Computed values

Compound & Symmetry & Case & lab value & Method & Remark & Result \\
\hline
YAH (yttrium orthoaluminate) & - & - & a = 3.68, c = 10.52 Å ((1,0)-type); YAlO3 (orthorhombic perovskite, Pnma): density 5.35 g/cm³ & DFT-r2SCAN & - & mass density 4.633 g cm⁻³; mean nearest-neighbour (NN) spacing 1.930 Å; lattice parameter a 3.451 Å; unit-cell parameter c 11.39 Å; minimum nearest-neighbour distance for Al 1.802 Å \\
Co$_{3}$Pd & Imm2, no. 44 & (010) plane strained biaxially by -1.2% & - & DFT-PBEsol & - & longest Pd–X distance (X = first-shell neighbor) 2.558 Å; strain along the (010) plane normal 0.741 % \\
TiMoN$_{2}$ & Pmm2, no. 25 & - & - & DFT-PBE & - & computed bandgap energy 0.00 eV \\
wurtzite indium nitride & P6$_{3}$mc, no. 186 & (0001) plane strained biaxially by -0.8% & - & GFN1-xTB (tight binding) & - & total energy per atom referenced to zero strain 0.927 meV per atom; avg. in-plane stress (+ = tension) -1.062 GPa \\
Ge2In2O5 & P-3m1 & - & - & rev-vdW-DF2 & - & CBM effective mass 0.18 m_e \\
MnNi$_{3}$O$_{4}$ & P2/m, no. 10 & (001) plane strained biaxially by +2% & - & DFT-r2SCAN & doubtful: differences from other cells or methods may come from unequal k-meshes, smearings or other settings & maximum site-projected spin moment 3.962 μ_B \\
bcc barium & - & - & volume 62.50 Å³/atom (5 K, diffraction) & DFT-r2SCAN & - & atomic volume 65.0 Å^3/atom \\
ordered Sn$_{0.1}$Si$_{0.4}$Ge$_{0.5}$ & I$\bar{4}$, no. 82 & +1% [001] uniaxial strain & - & DFT-PBEsol & - & CBM effective mass 0.26 m_e \\
hexagonal GST & P$\bar{3}$m1, no. 164 & P = 4.5 GPa & Ge2Sb2Te5 (trigonal, P-3m1) at ambient pressure: a = 4.225 Å, density 6.35 g/cm³ (single crystal, X-ray density) & rev-vdW-DF2 & - & lattice parameter a 4.168 Å; unit-cell parameter c 16.50 Å; mass density 6.866 g cm⁻³; mean nearest-neighbour (NN) spacing 2.939 Å; smallest first-neighbour distance of tellurium 2.908 Å; longest Te–X distance (X = first-shell neighbor) 3.119 Å \\
ScTaH$_{2}$ & Pmmm, no. 47 & - & - & PET-MAD-S 1.6 (machine-learned potential) & without LO-TO splitting & highest optical phonon frequency at Γ 1564 1/cm \\
ZrMoSi$_{4}$ & F222, no. 22 & - & - & DFT-PBEsol & - & density of states within about 0.2 eV of the Fermi energy 0.332 states/eV per atom \\
ZnBiS & Pnma, no. 62 & - & - & PET-OMat-S (machine-learned potential) & without LO-TO splitting & highest optical phonon frequency at Γ 290 1/cm \\
SnCdO$_{2}$ & P4mm, no. 99 & P = 4 GPa & - & rev-vdW-DF2 & - & lattice parameter a 4.007 Å; unit-cell parameter c 15.20 Å; mass density 7.159 g cm⁻³; mean nearest-neighbour (NN) spacing 2.232 Å; mean distance d$_{avg}$ of the 4 nearest atoms from the Cd site 2.222 Å \\
Cu$_{2}$Mn$_{2}$AsSb & P4mm, no. 99 & - & - & PET-OMat-S (machine-learned potential) & not the ground state & C44 43.78 GPa \\
SnPbS2 & Imma & - & - & MACE-MPA-0 (machine-learned potential) & - & atomic volume 26.2 Å^3/atom \\
Pb2ZrTiO6 & Amm2 & -2% uniaxial strain along [010] & - & PET-OMat-S (machine-learned potential) & - & atomic volume 14.5 Å^3/atom \\
rubidium hexafluorosilicate (Rb$_{2}$SiF$_{6}$) & Fm$\bar{3}$m, no. 225 & -0.5% [111] uniaxial strain & - & HSE06@PBE & - & computed bandgap energy 9.58 eV \\
wilkmanite (trinickel tetraselenide) & - & (010) plane strained biaxially by +3% & - & DFT (LDA) & - & density of states within about 0.2 eV of the Fermi energy 0.629 states/eV per atom \\
ZrReSi & P$\bar{6}$2m, no. 189 & - & - & DFT-PBEsol & - & E$_{form}$ -0.82 eV atom⁻¹ \\
ordered AlSb$_{0.25}$As$_{0.75}$ & Pmm2, no. 25 & - & - & PBE+D3(BJ) & - & transverse acoustic velocity v$_{T}$ in polycrystalline form 3.123 km s⁻¹; Debye temperature from elastic constants 356.9 K \\
ordered Ga$_{0.5}$Al$_{0.5}$P & Cm, no. 8 & - & - & vdW-DF-cx & - & CBM effective mass 0.30 m_e \\
Cd$_{4}$Zn$_{3}$Se$_{7}$ & Imm2, no. 44 & - & - & DFT-PBE & - & atomic volume 27.0 Å^3/atom \\
In$_{2}$Ga$_{2}$AlAs$_{5}$ & Cm, no. 8 & +0.5% [001] uniaxial strain & - & GFN1-xTB (tight binding) & - & uniaxial normal stress (compression negative) 0.222 GPa \\
In2Al4N5P & P3m1 & - & - & rev-vdW-DF2 & - & density of states within about 0.4 eV of the Fermi energy 0.129 states/eV per atom \\